crystal; symmetry; case; experiment; method; result
Sn3PbSr2O9; No. 123; at 4 GPa; -; DFT (PBE); "unit-cell parameter a 4.081 Å; c-axis length 12.24 Å; density 7.188 g cm⁻³; average distance from each atom to its closest neighbor 2.206 Å; average nearest-neighbor distance at the 6-coordinate Sn site 2.041 Å"
InAg3Eu4As4; No. 187; at 1 GPa; -; DFT-LDA; "unit-cell parameter a 4.457 Å; c-axis length 15.16 Å; density 8.568 g cm⁻³; average distance from each atom to its closest neighbor 2.761 Å; minimum first-shell distance around As 2.573 Å; maximum distance from As to its first-shell neighbors 2.576 Å"
ReWO6; No. 123; +1% uniaxial strain along [001]; -; DFT (PBEsol); "unit-cell parameter a 5.353 Å; c-axis length 3.823 Å; density 7.064 g cm⁻³; average distance from each atom to its closest neighbor 1.890 Å; minimum first-shell distance around O 1.877 Å; maximum distance from O to its first-shell neighbors 1.911 Å"
FeCo; No. 187; -; FeCo (wairauite, Pm-3m): density 8.2 g/cm³; DFT (PBE); "unit-cell parameter a 2.499 Å; c-axis length 4.200 Å; density 8.390 g cm⁻³; average distance from each atom to its closest neighbor 2.499 Å; minimum first-shell distance around Fe 2.499 Å; maximum distance from Fe to its first-shell neighbors 2.548 Å"
AuInSn; Amm2; -2% uniaxial strain along [001]; -; r2SCAN meta-GGA; "unit-cell parameter a 4.759 Å; b 9.355 Å; c-axis length 13.12 Å; density 9.787 g cm⁻³; average distance from each atom to its closest neighbor 2.848 Å; minimum first-shell distance around Au 2.833 Å"
Ni3PtGe4; No. 6; +0.75% biaxial strain in the (100) plane; -; DFT (PBEsol); "unit-cell parameter a 5.354 Å; b 3.535 Å; c-axis length 5.911 Å; density 9.820 g cm⁻³; average distance from each atom to its closest neighbor 2.366 Å; minimum first-shell distance around Ni 2.303 Å"
Bi3SbTe6; No. 160; -; -; PBE+D3(BJ); "unit-cell parameter a 4.359 Å; c-axis length 60.30 Å; density 7.603 g cm⁻³; average distance from each atom to its closest neighbor 3.084 Å"
Cu3Ca2SrO6; No. 65; -; -; DFT (PBE); "unit-cell parameter a 5.516 Å; b 16.55 Å; c-axis length 3.297 Å; density 5.013 g cm⁻³; average distance from each atom to its closest neighbor 2.097 Å"
FeMgNa2F7; No. 74; -; a = 7.25, b = 10.26, c = 7.49 Å (powder, on the paper's own axes); PBE+U; "unit-cell parameter a 7.279 Å; b 10.40 Å; c-axis length 7.564 Å"
Zn8S5Se3; No. 156; -; -; DFT (PBEsol); "unit-cell parameter a 3.859 Å; c-axis length 25.26 Å; density 4.690 g cm⁻³; average distance from each atom to its closest neighbor 2.344 Å"
Ni9Dy4Ge2Si3; No. 166; -; -; DFT (PBE); "unit-cell parameter a 5.208 Å; c-axis length 34.00 Å"
VRuO4; No. 65; +3% biaxial strain in the (001) plane; -; DFT (PBEsol); "unit-cell parameter a 6.716 Å; b 6.820 Å; c-axis length 2.683 Å; density 5.837 g cm⁻³; average distance from each atom to its closest neighbor 1.930 Å; minimum first-shell distance around V 1.904 Å"
GeSb2Se2Te2; No. 160; +1.6% biaxial strain in the (0001) plane; -; rev-vdW-DF2; "unit-cell parameter a 4.228 Å; c-axis length 39.18 Å; density 5.991 g cm⁻³; average distance from each atom to its closest neighbor 2.894 Å; minimum first-shell distance around Te 2.837 Å; maximum distance from Te to its first-shell neighbors 3.199 Å"
In2Co9Tm; No. 194; -; -; DFT (PBE); "unit-cell parameter a 4.937 Å; c-axis length 15.69 Å"
TaNbO5; P1; P1 order with 33% unlike pairs; -; DFT (PBE); "unit-cell parameter a 5.530 Å; b 6.784 Å; c-axis length 8.670 Å"
TlMn6NaO12; No. 3; -; -; PBE+U; "unit-cell parameter a 5.148 Å; b 8.871 Å; c-axis length 6.492 Å; β angle of the conventional unit cell 103.9 degrees"